TiNb<sub>2</sub>PtCu<sub>6</sub> intermetallic (#99)
functional: DFT (LDA)
cell volume per atom: 13.1 Å³ per atom

MoNi<sub>4</sub> intermetallic (#87), +1% biaxial strain in the (110) plane
functional: PET-OMAD-S (machine-learned potential)
cell volume per atom: 11.4 Å³ per atom
experimental value: unstrained MoNi4 (I4/m): volume = 11.66 Å³/atom (diffraction)

COS (#160), at 3 GPa
functional: rVV10
cell volume per atom: 16.7 Å³ per atom

sodium lead tantalum oxide NaPb<sub>4</sub>Ta<sub>3</sub>O<sub>12</sub> (#229)
functional: MACE-MPA-0 (machine-learned potential)
cell volume per atom: 14.1 Å³ per atom